Crystal, Symmetry, Case, Theory, Bulk elastic modulus [GPa], lab value
tetragonal intermetallic Hf2Rh3Zn3, P4mm, -, PET-OMAD-S (machine-learned potential), 147, -
cubic ordered GaSb0.25As0.75, P-43m, at the lattice parameters of In4SbAs3, GFN1-xTB (tight binding), 25, -
trigonal intermetallic WTiRh3Al7, P312, -, PET-OMAD-S (machine-learned potential), 144, -
cubic calcium boride (CaB6), Pm-3m, -, GGA-PBE, 150, "bulk modulus = 170 GPa (powder, synchrotron XRD in a diamond anvil cell at room temperature)"
WZrTi2Si8, Amm2, -, PET-MAD-S 1.6 (machine-learned potential), 140, -
hexagonal lithium ruthenium silicide (LiRu3Si2), P6/mmm, -, PET-OMat-S (machine-learned potential), 155, -
hexagonal potassium cadmium zinc antimonide (K2CdZnSb2), P-6m2, -, PET-MAD-S 1.6 (machine-learned potential), 25, -
rhombohedral BInPSb, R3m, -, PET-OMat-S (machine-learned potential), 68, -
Ni, -, -, MEAM (force field), 188, "bulk modulus = 190 GPa (polycrystal, 300 K)"
monoclinic Co3GeNb3Si2Sn, Pm, -, PET-OMat-S (machine-learned potential), 154, -
orthorhombic BrF4NSn2, Pmmm, -, PET-MAD-S 1.6 (machine-learned potential), 73, -
trigonal CSi5, P3m1, -, PET-OMAD-S (machine-learned potential), 104, -
CdSe, F-43m, on the lattice of CdS, PET-OMAD-S (machine-learned potential), 92, unstrained CdSe (P63mc): bulk modulus = 53 GPa
Mo3B, Cmcm, -, MACE-MPA-0 (machine-learned potential), 285, -
MgSnZn2O4, Pm, -, MACE-MPA-0 (machine-learned potential), 75, -
monoclinic intermetallic Cr3Fe3GaBi, Pm, -, PET-OMat-S (machine-learned potential), 83, -
cubic vanadium iron antimonide (VFeSb), F-43m, at the lattice parameters of NbFeSb, PET-OMat-S (machine-learned potential), 100, -
orthorhombic ordered Si0.5Ge0.5O2, Cmmm, -, MACE-MPA-0 (machine-learned potential), 246, -
rhombohedral bismuth scandium oxide (BiScO3), R3c, at 5 GPa, CHGNet 0.3.0 (machine-learned potential), 124, -
tetragonal barium calcium tungsten sulfide (BaCaW2S6), P4/mmm, -, SevenNet-l3i5 (machine-learned potential), 96, -
wurtzite AsIn, P6_3mc, -, GGA-PBEsol, 56, "AsIn (cubic, F-43m): bulk modulus = 58 GPa"
monoclinic copper cobalt tin sulfide (Cu2CoSnS4), C2, -, PET-OMat-S (machine-learned potential), 73, -
2H-CSi, P6_3mc, -, r²SCAN, 228, "CSi (β (cubic), F-43m): bulk modulus = 210 GPa"
monoclinic Al6N8SiZn, Pm, -, MACE-MPA-0+D3(BJ) (machine-learned potential), 189, -